ordered Ga0.4Al0.6P0.8As0.2 (space group Imm2, orthorhombic) was studied in LDA (remark: without LO-TO splitting), where its highest zone-center phonon equals 466 cm⁻¹.
Within WC, Ca4Sr2Te3Se3 (space group C2/m, monoclinic) (remark: doubtful) is found to have an electron effective mass of 0.37 electron masses.
CaNiO2 (space group Cmcm) was studied in LDA (remark: doubtful: it includes the strain energy of another functional's geometry), where its formation energy equals -2.22 eV per atom.
Within r²SCAN, CoHfP (space group P-62m, hexagonal) (remark: doubtful) is found to have a phonon-limited resistivity at 300 K of 161.8 μΩ cm.
Within HSE12, Al2Pd (space group Fm-3m, cubic) ([110]–[001] shear strain: +6.75%) is found to have a density of states within about 0.2 eV of the Fermi level of 0.309 states/eV per atom, a mean Fermi velocity of 12.89 10⁵ m/s, an energy relative to the unstrained cell of 11.27 meV/atom and a shear stress of 3.076 GPa.
CaAl2S4 (space group P-42m) was studied in PBEsol+D3(BJ) (remark: without LO-TO splitting), where its highest zone-center phonon equals 504 cm⁻¹.
Within optPBE-vdW, TiTeSe2S2 (space group P-1, triclinic) (under biaxial strain of +1.2% in the (100) plane) is found to have an energy relative to the unstrained cell of 1.284 meV/atom and a mean in-plane stress, positive in tension of 0.787 GPa.
Within r2SCAN+SOC, In2ZnLaMg (space group I-4m2, tetragonal) is found to have a formation energy of -0.44 eV per atom.
Within M05, Al2Ga2In3Sb7 (space group R3m, rhombohedral) is found to have a theoretical band gap of 1.20 eV.
Within LDA (VWN), CdHfSc2C (space group P4/mmm, tetragonal) (same cell size and shape as Sc2HfInC) is found to have a theoretical band gap of 0.00 eV.
Within r²SCAN, alpha-ZnP2 is found to have a lowest optical phonon at the zone centre (negative if imaginary) of 60.25 cm⁻¹, a mean electronic relative permittivity of 9.009 and a long-wavelength refractive index (mean over directions) of 3.002. As measured, it has a refractive index of 3.115 (single crystal, at 632.8 nm, along c, 293 K).
Cd4Pb2Se3STe2 (space group C2) was studied in GLLB-SC (remark: doubtful), where its electron effective mass equals 0.39 electron masses.
PtMnO4 (space group P-1, triclinic) was studied in r2SCAN+rVV10 (remark: doubtful), where its electron effective mass equals 1.36 electron masses.
AlSH (space group P-6m2, hexagonal) was studied in PBEsol, where its volume equals 11.0 Å³ per atom.
Zn2Ge (space group Fm-3m, cubic) was studied in r2SCAN+D3(BJ), where its theoretical band gap equals 0.00 eV.
AgCu2Sr3As3 (space group R32, rhombohedral) was studied in r²SCAN, where its theoretical band gap equals 0.00 eV.
Within CAM-B3LYP, KNa2TlBrCl3 (space group Pm) is found to have a volume of 28.7 Å³ per atom.
PdAuCuSn (space group P-1) was studied in r²SCAN, where its volume equals 16.3 Å³ per atom.
Within PBEsol, Sr4Sb2O (space group I4mm, tetragonal) (uniaxial [001] strain of +2%) is found to have a volume of 30.1 Å³ per atom.
Within r²SCAN, Ga2In (space group R-3m, rhombohedral) is found to have a formation energy of 0.09 eV per atom.
Within PBEsol, AlScYN3 (space group P3m1, trigonal) is found to have a volume of 11.2 Å³ per atom.
Within PBEsol, CaSrNI (space group P63mc, hexagonal) is found to have a bulk modulus of 51 GPa.
ordered InSb0.5As0.5 (space group P-4m2, tetragonal) was studied in PBEsol, where its lowest optical phonon at the zone centre (negative if imaginary) equals 40.69 cm⁻¹, its mean lattice thermal conductivity at 300 K equals 10.82 W/(m K), its lattice thermal conductivity across the c axis at 300 K equals 11.23 W/(m K), its lattice thermal conductivity along the c axis at 300 K equals 9.999 W/(m K) and its mean lattice thermal conductivity at 300 K with a single isotope of each element equals 10.85 W/(m K).
InCu2PdCo (space group P3m1, trigonal) (same cell size and shape as CoPdAu2In) was studied in r²SCAN, where its density of states within about 0.2 eV of the Fermi level equals 0.545 states/eV per atom, its spin polarisation near the Fermi level equals -27.07 % and its largest spin moment on one atom equals 2.131 μB.